- MnPdPt₂Ni₄ (Pmm2): DFT-PBE density 12.50 g/cm³, mean nearest-neighbour distance 2.600 Å, unit-cell edge length a 3.718 Å, unit-cell edge length b 3.735 Å, lattice parameter c 7.524 Å, ⟨d⟩ from the Pd site to its 12 NNs 2.636 Å
- Mg₆CdZnO₈ (P4/mmm), -2% uniaxial strain along [001]: DFT-PBE CBM effective mass 0.27 m_0
- MoReS4, sheet, -0.8% biaxial strain in its plane: DFT-r2SCAN calculated VBM–CBM gap 0.0 eV
- TiNbNO₃ (P2₁), on the lattice of ZrNbNO3: DFT-HSE06 calculated E_g (direct) 3.477 eV
- ordered GeTe₀.₇₅Se₀.₂₅ (Pm3̄m): SevenNet-0 (machine-learned potential) ΔE_f -0.1 eV atom⁻¹
- PbSrHfTiO₆ (F4̄3m): DFT-PBE ΔE_f -2.8 eV atom⁻¹
- Mg₂SnSiN₄ (I4̄): mBJ calculated VBM–CBM gap 3.3 eV
- BaFe₂HfO₆ (P4/mmm): PW91 magnetization M 0.5 Bohr magnetons per atom
- MgSiP₂ (magnesium silicon phosphide) (R3̄m): PET-OMAD-S (machine-learned potential) ΔE_f -0.3 eV atom⁻¹
- WMo₂Si₆ (C222), -0.5% biaxial strain in the (010) plane: DFT-PBEsol volume per atom 13 Å³ per atom
- ordered ZrS₁.₅Se₀.₅, atomically thin sheet, on the lattice of Mo2S3Se: DFT-r2SCAN mean nearest-neighbour distance 2.441 Å, separation of the outermost nuclei along the surface normal 3.535 Å, ⟨d⟩ from the Zr site to its 6 NNs 2.535 Å
- Ta3VS10 (P4mm), at 4 GPa: DFT-r2SCAN magnetization M 0.1 Bohr magnetons per atom
- Li₂NiW₂O₈ (P1̄), -1% biaxial strain in the (010) plane: PET-OMat-S (machine-learned potential) volume per atom 11 Å³ per atom; vs experiment: unstrained Li2NiW2O8 (P-1): volume 10.34 Å³/atom (diffraction)
- Pt₄TiSi₃ (Pm), -2.4% biaxial strain in the (010) plane: MACE-MPA-0 (machine-learned potential) E_strain 5.135 meV/atom, mean biaxial stress (tension positive) -2.303 GPa
- GaAs (gallium arsenide): WC calculated VBM–CBM gap 0.3 eV; vs experiment: band gap 1.42 eV (zincblende, 297 K, earlier measurement quoted from literature)
- MgHgZnS₃ (P3m1), -2.4% biaxial strain in the (0001) plane: DFT-PBEsol (remark: doubtful) mean electronic dielectric constant ε_∞ 6.609, zero-frequency electronic refractive index (directional average) 2.571
- LiI (lithium iodide) (P6₃mc): GW (G0W0 from PBE) calculated E_g (direct) 6.571 eV; vs experiment: LiI (P63mc): optical gap 6.12 eV (film, exciton spectrum)
- antiperovskite Y₃InC, -2.4% biaxial strain in the (110) plane: DFT-PBEsol lowest zone-center optical phonon frequency (negative if imaginary) 89.89 cm^-1
- K₂Hg₂AsSb (P6̄m2): MACE-MPA-0+D3(BJ) (machine-learned potential) volume per atom 31 Å³ per atom
- sulvanite-type copper tantalum selenide (P4̄3m), +0.8% uniaxial strain along [111]: DFT-PBEsol lowest zone-center optical phonon frequency (negative if imaginary) 74.50 cm^-1, mean electronic dielectric constant ε_∞ 7.483, zero-frequency electronic refractive index (directional average) 2.736, signed birefringence (n_ε − n_ω) 0.008
- ordered Cd₀.₅Zn₀.₅Br₂, atomically thin sheet, on the lattice of CdZnCl4: DFT-HSE06 calculated VBM–CBM gap 4.6 eV
- ordered W₀.₅Mo₀.₅N (Pmm2), +3% biaxial strain in the (001) plane, other dimensions held: PET-OMAD-S (machine-learned potential) E_strain 42.66 meV/atom, mean biaxial stress (tension positive) 21.46 GPa
- A-type Y2O3 (P-3m1): SevenNet-l3i5+D3(BJ) (machine-learned potential) ΔE (vs. R3̄c phase) 6.03 meV/atom
- Ag2CuSn (P3m1): DFT-r2SCAN average DOS within approximately ±0.2 eV of the Fermi level 0.340 states/eV per atom
- lacunar spinel Mo₄GaSe₈: PBE+rVV10L maximum local spin moment 0.247 μ_B
- YSi2TaO8 (I-4m2), +1.5% shear strain between [001] and [110]: DFT-PBEsol lowest zone-center optical phonon frequency (negative if imaginary) 112.3 cm^-1, mean electronic dielectric constant ε_∞ 4.191, zero-frequency electronic refractive index (directional average) 2.047
- Cr₂HfZrN₄ (Cmmm): DFT (LDA) magnetization M 0.7 Bohr magnetons per atom
- SiC (silicon carbide) (P6̄m2), -1% uniaxial strain along [1-100]: rev-vdW-DF2 E_strain 2.020 meV/atom, uniaxial stress (tension positive) -4.644 GPa
- Ca2NiH4 (Cmmm): DFT-PBEsol ΔE_f -0.5 eV atom⁻¹
- Li₄TaBiNb₂O₁₂ (R3): DFT-PBEsol unit-cell edge length a 5.176 Å, lattice parameter c 27.80 Å, density 6.144 g/cm³, mean nearest-neighbour distance 1.950 Å, min. Li–1NN distance 1.957 Å, longest Li bond length in the first coordination shell 2.253 Å
- TlNa2 (P6/mmm): DFT-PBEsol (remark: doubtful) average DOS within approximately ±0.2 eV of the Fermi level 0.482 states/eV per atom, ⟨v_F⟩ 5.233 10⁵ m/s
- rock-salt cesium iodide: DFT-PBE reciprocal of the direction-averaged inverse hole effective mass 1.179 m_0